Simulation summary

compound & space group & case & theory & remark & result & observed \\
\hline
WMoTe$_4$ & - & 2D slab & PBEsol & - & lattice constant a 3.494 Å; unit-cell parameter b 6.053 Å; mean distance to the closest neighbouring atom 2.708 Å; thickness between the outermost atoms 3.617 Å; min. Te–1NN distance 2.707 Å; distance from Te to its farthest first-shell neighbor 2.713 Å & - \\
triclinic W$_2$NCl$_8$ & P-1 & +1% equibiaxial strain in (001) & rev-vdW-DF2 & - & elastic strain energy 0.027 meV atom⁻¹; mean in-plane stress σ$_∥$ (positive = tensile) 0.209 GPa & - \\
Al$_3$GaInP$_5$ & Imm2 & - & PET-OMat-S (machine-learned potential) & - & mean atomic volume 21.9 Å^3/atom & - \\
4H-Au & P6$_3$/mmc & +1.5% axial strain in the [0001] direction & vdW-DF-cx & doubtful: the k-mesh, or the interpolation on it, may be too coarse & D(E) averaged from about 0.2 eV below to about 0.2 eV above E$_F$ 0.292 states/eV per atom & - \\
monoclinic Na$_2$H$_8$AsPO$_{10}$ & Pm & at 3 gigapascals & MACE-MPA-0 (machine-learned potential) & - & mean atomic volume 9.9 Å^3/atom & - \\
tetragonal Na$_2$TaNbO$_6$ & P4/mmm & - & SevenNet-0 (machine-learned potential) & without LO-TO splitting & highest Γ-point phonon frequency 842 1/cm & - \\
tetragonal Mn$_2$PdZn & P4/mmm & - & PBE & - & mean atomic volume 14.6 Å^3/atom & - \\
GaAs & R-3m & - & PBEsol & - & mean atomic volume 23.0 Å^3/atom & GaAs (F-43m): volume = 22.59 Å³/atom (diffraction) \\
tetragonal VO$_2$ & I4$_1$/amd & - & PBE & - & D(E) averaged from about 0.2 eV below to about 0.2 eV above E$_F$ 0.671 states/eV per atom; spin polarization near the Fermi level 98.94 %; highest spin magnetic moment among all atomic sites 1.081 Bohr magnetons & - \\
tetragonal Sc$_2$GaN$_3$ & I4/mmm & - & PBEsol & - & bulk modulus K 210 GPa & - \\
trigonal BaMoP$_2$O$_8$ & P-3m1 & - & PBEsol & - & elastic tensor component C$_{13}$ 40.72 GPa; elastic tensor component C$_{33}$ 82.26 GPa; elastic tensor component C$_{44}$ 42.62 GPa; highest spin magnetic moment among all atomic sites 1.632 Bohr magnetons & BaMoP2O8 (monoclinic yavapaiite-type, C2/m): ordered moment = 1.42 μB (for Mo, 1.5 K, neutron powder diffraction) \\
orthorhombic NaSbO$_3$ & Cmcm & - & BLYP & - & electron effective mass m* 0.48 m0 & - \\
rhombohedral Ge$_4$S$_4$SeTe$_3$ & R3m & - & PBEsol & - & density 5.236 g/cc; mean distance to the closest neighbouring atom 2.541 Å; lattice constant a 7.142 Å; c 18.97 Å; avg. 1NN shell distance (Ge site) 2.571 Å & - \\
TiPd5 & F-43m & on the lattice of ZrPd5 & rSCAN & - & theoretical E$_g$ 0.00 eV & - \\
CuGaAl & Pmmm & - & PET-OMAD-S (machine-learned potential) & - & bulk modulus K 88 GPa & - \\
tetragonal SrTiO$_3$ & P4/mbm & -0.8% equibiaxial strain in (110) & rigid-ion Morse (force field) & - & elastic strain energy 1.285 meV atom⁻¹; mean in-plane stress σ$_∥$ (positive = tensile) -2.142 GPa & - \\